Calculated properties

Crystal; Space group; System; Method; Remark; Result; observed
MgMnOS; Cm; +3.6% uniaxial strain along [100]; PBEsol+U; -; net spin moment 0.0 μB/atom; -
AgTlSe2; I-4m2; -; DFT-LDA; -; enthalpy of formation 0.0 eV atom⁻¹; -
CsCuO; I4/mmm; -; RPBE; doubtful; directional harmonic mean hole mass ⟨1/m_h*⟩⁻¹ 4.059 m₀; -
Ag4Fe3Pd3Pt2; P2/m; -; EAM (force field); not the ground state; "Voigt–Reuss–Hill shear modulus 57.77 GPa; VRH-averaged elastic modulus E 155.9 GPa"; -
ordered Hf0.25Ti0.75N; Cmmm; +3% (100) biaxial strain; DFT (PBEsol); -; "electronic density of states near the Fermi level (within about 0.2 eV) 0.420 states/eV per atom; E(ε) − E(0) 30.54 meV per atom; average in-plane stress (tensile positive) 16.07 GPa"; -
ordered Hg0.5Zn0.5S; P63mc; -; Stillinger-Weber (force field); without LO-TO splitting; highest optical phonon frequency at Γ 449 cm⁻¹; -
CoNi3Si8; Pmmm; -2% (001) biaxial strain; PET-OMAD-S (machine-learned potential); -; mean atomic volume 13 Å3/atom; -
H2KO3PS; Cm; +3% (100) biaxial strain; DFT (PBE); -; mean atomic volume 16 Å3/atom; unstrained H2KO3PS (Cm): volume 14.40 Å³/atom (293 K, diffraction)
KO6YZr2; Amm2; -; LAK; -; electron effective mass m* 1.30 m₀; -
BeLiP; P4/nmm; +1.5% (001) biaxial strain, out-of-plane dimension fixed; DFT (PBE); -; static dielectric constant ε_0 16; -
bcc nickel; -; -; r2SCAN meta-GGA; -; mean atomic volume 11 Å3/atom; Ni (Fm-3m): volume 10.94 Å³/atom (293 K, diffraction)
K2Li2AsBr; R3m; at 0.5 GPa; HSEsol; -; calculated E_g 0.9 eV; -
zinc blende indium phosphide; -; ε_[111] = -1%, uniaxial; GW (G0W0@PBE); -; calculated E_g 1.3 eV; unstrained InP (cubic (-43m), F-43m): band gap 1.35 eV
NiPO4; P3121; -; DFT (PBEsol); -; maximum site-projected spin moment 1.891 μ_B; -
Al4N3P; Pm; +1% (001) biaxial strain; DFT (PBE); -; "lattice parameter a 5.380 Å; cell length b 3.332 Å; unit-cell parameter c 5.751 Å; D_calc 2.914 g cm⁻³; mean nearest-neighbour (NN) spacing 1.968 Å; shortest N–neighbor distance in the first coordination shell 1.874 Å"; -
ZnAs; Pbca; +2.4% uniaxial strain along [010]; PBE+D3(BJ); doubtful: the k-points may have missed a band edge, or a crossing of bands; calculated E_g 0.2 eV; unstrained ZnAs (Pbca): band gap 0.9 eV (diffuse reflectance)
ordered Sc0.5Al0.5N; Cm; ε_[001] = -3%, uniaxial; LAK; -; calculated minimum direct band gap 2.715 eV; -
KMn4O8; C2/m; -; r2SCAN meta-GGA; -; maximum site-projected spin moment 3.740 μ_B; -
GeSiC2; P3m1; -; DFT (PBEsol); -; mean atomic volume 11 Å3/atom; -
ordered Cd0.5Hg0.5Te; P1; -; DFT (PBE); -; mean atomic volume 33 Å3/atom; -
ordered PbZr0.6Ti0.4O3; Cm; ε_[100] = +1%, uniaxial; DFT (PBEsol); -; "lattice parameter a 17.41 Å; cell length b 5.720 Å; unit-cell parameter c 7.140 Å; D_calc 8.017 g cm⁻³; mean nearest-neighbour (NN) spacing 2.054 Å; shortest Pb–neighbor distance in the first coordination shell 2.406 Å"; -
Nb2NiO8Sn; C2/m; +0.5% (001) biaxial strain; DFT (PBE); -; calculated E_g 1.4 eV; -
ordered InGa0.5Al0.5S3; P-6m2; -; DFT (PBEsol); -; "D_calc 4.174 g cm⁻³; mean nearest-neighbour (NN) spacing 2.429 Å; lattice parameter a 3.948 Å; unit-cell parameter c 15.29 Å; mean first-shell distance ⟨R⟩ for the S site 2.465 Å"; -
ClPW; P-6m2; -; PBE+D3(BJ); -; mean atomic volume 17 Å3/atom; -
O6PbRu2Sr; Amm2; -; revPBE; -; electronic density of states near the Fermi level (within about 0.2 eV) 0.670 states/eV per atom; -
Mg6STe5; Cm; -; DFT (PBE); -; "D_calc 3.498 g cm⁻³; mean nearest-neighbour (NN) spacing 2.698 Å; lattice parameter a 16.61 Å; cell length b 4.510 Å; unit-cell parameter c 10.71 Å; β angle of the conventional unit cell 105.2 degrees"; -
ordered Sn0.5Si0.5C; P63mc; ε_[0001] = -0.5%, uniaxial; B3LYP; doubtful: it includes the strain energy of another functional's geometry; E(ε) − E(0) 0.546 meV per atom; -
C3Si2Zn2; R3m; -; optB88-vdW; -; mean atomic volume 12 Å3/atom; -
ordered Hf0.5Zr0.5O2; P-4m2; ε_[001] = +1.6%, uniaxial; SevenNet-0 (machine-learned potential); -; mean atomic volume 12 Å3/atom; -
ordered Sn0.25Si0.75O2; Fmm2; at p = 3 GPa; DFT (PBE); -; electron effective mass m* 0.91 m₀; -
F2TeV; P4/mmm; -; LDA+U; not the ground state; net spin moment 0.5 μB/atom; -
N2VW; Pmn21; -; DFT (PBEsol); -; calculated E_g 0.0 eV; -